| formula | symmetry | case | method | remark | result | expt. |
|---|---|---|---|---|---|---|
| Al₂AsP | P-4m2 | - | PBE | - | atomic volume 22.2 Å³ per atom | - |
| α-PtO₂ | P-3m1 | 2D slab, 5 monolayers | r2SCAN | - | EA 5.67 eV | - |
| Mn9AgIr2N3 | P-3m1 | - | PBEsol | - | theoretical electronic band gap 0.00 eV | - |
| Te₅Se₄ | P1 | - | PBEsol | - | a 6.989 Å; b 6.989 Å; lattice parameter c 7.032 Å | - |
| HfZr₅N₆ | P-6m2 | N-site B (site 3 of 3), with 16.7% boron | r2SCAN | - | density of states within about 0.4 eV of the Fermi energy 0.343 states/eV per atom | - |
| wurtzite AlP | P6₃mc | - | HSE06+D3(BJ) | - | theoretical electronic band gap 2.68 eV | AlP (F-43m): band gap = 2.5 eV |
| pyrite-type CdS2 | Pa-3 | Sb substituting for S, 1 in 16 | WC | - | theoretical largest energy gap near the Fermi level 0.612 eV; theoretical highest occupied to lowest unoccupied eigenvalue gap 0.000 eV | - |
| WMoSi₂ | P-6m2 | neutral Mo-on-W antisite defect, 36-atom supercell, referenced to the pure elements | PBE | - | E_form -0.43 eV | - |
| 6R-PbI₂ | - | 2D slab, 2 monolayers | r²SCAN+D3(BJ) | - | E_vac − E_VBM 6.52 eV | - |
| AuCuSnBi | P3m1 | - | r2SCAN | doubtful: it includes the strain energy of another functional's geometry | ΔE_f 0.01 eV atom⁻¹ | - |
| alpha-GeTe | - | Te-site I, 1-in-16 replacement | PBEsol | - | a 4.152 Å; lattice parameter c 10.47 Å; mean dopant–neighbour distance over the 6 closest atoms 3.079 Å; relative change in mean atomic volume 0.088 % | - |
| HfZrCl8 | P2 | - | PBE+D3(BJ) | - | ΔE_f -1.96 eV atom⁻¹ | - |